First-principles data

Task: estimate the r²SCAN+rVV10 result for CsSrCu4Si2(0001) (P6_3/mmc, no. 194).
Answer: WF 1.86 eV

Experiment gives ScAs (Fm-3m) a formation enthalpy of -268 kJ/mol (298 K, thermochemical tables).
Task: estimate the r²SCAN+rVV10 result for rock-salt ScAs.
Answer: E_f -1.61 eV/atom

Task: estimate the r²SCAN (on a learned potential's structures, which DFT didn't relax again where its forces were small, with any size correction from that potential's own relaxations) result for SrZn2Si2O7 (Cmcm) (ion: H, by: interstitial, directions: 3).
Answer: 3D percolation barrier for interstitial H migration 1.05 eV

Q: What does HSE06 hybrid DFT give for Zn3Be2Se5 (C2, no. 5)?
A: The E_f is -0.88 eV/atom.

Experimentally, Cs2O (R-3m) has a density of 4.65 g/cm³ (hexagonal, 298 K) and a cohesive energy of 2.47 eV per atom (atomization enthalpy at 298 K, from measured heats, thermochemical cycle).
Task: estimate the r²SCAN+rVV10 result for anti-CdCl2-type Cs2O.
Answer: mass density 4.89 g/cm^3, signed distance to the hull of all other phases (positive above) -151 meV atom⁻¹ and energy of cohesion 2.66 eV/atom

Task: estimate the r2SCAN meta-GGA result for CaSc3Ge4(001) (Pmm2, no. 25).
Answer: E_surf 0.68 J m-2

Task: estimate the r2SCAN meta-GGA result for Ni3Si5As (Imm2, no. 44).
Answer: calculated bandgap 0.00 eV

Task: estimate the HSE06 hybrid DFT result for tetragonal LaOCl (P4/nmm).
Answer: calculated lowest direct bandgap 5.70 eV

Q: What does r2SCAN meta-GGA give for Na3WO4Cl (P4/nmm, no. 129)?
A: The E_f is -2.28 eV/atom.

Q: What does r2SCAN meta-GGA give for CsCl-type LiAu (Pm-3m, no. 221)?
A: The E_f is -0.54 eV/atom.

Q: What does DFT (PBEsol) give for 10 µm of 4H-C, doped to 5e16 cm⁻³?
A: The energy relative to the constituent binaries is 9.4 meV atom⁻¹.

Task: estimate the VASP (PBEsol with hybrid band edges) result for GeO2, doped with 10^18.5 cm⁻³ Ga, grown at 1100 °C with anion share 1 and 10^−3 bar of hydrogen, annealed at 1025 °C (remark: hydrogen from H2 or its compound with the anion, whichever gives it the lower chemical potential).
Answer: acceptor level measured from the valence-band edge 0.178 eV

Task: estimate the r2SCAN meta-GGA result for Si: the Si(001) surface with 1 Al and 2 O added, structure a6e452.
Answer: E − E_initial 0.31 eV

Task: estimate the DFT (PBE) result for the Cl–Si(O)–CH2–Si–Br dimer under +1% strain.
Answer: sum of the strain and steric energies 1.56 eV per dimer and IP 5.29 eV

Q: What does r2SCAN meta-GGA give for Ca2HfZrSb2 (P-4m2)?
A: The E_f is -0.86 eV/atom.

Task: estimate the r2SCAN meta-GGA result for HfPSe (Pnma).
Answer: average volume per atom 25.2 Å3/atom